Cs2PtI6 [Fm-3m]
functional: hybrid DFT (HSE06)
calculated minimum direct band gap: 1.18 eV
experiment: band gap 1.3 eV (powder, experimental gap)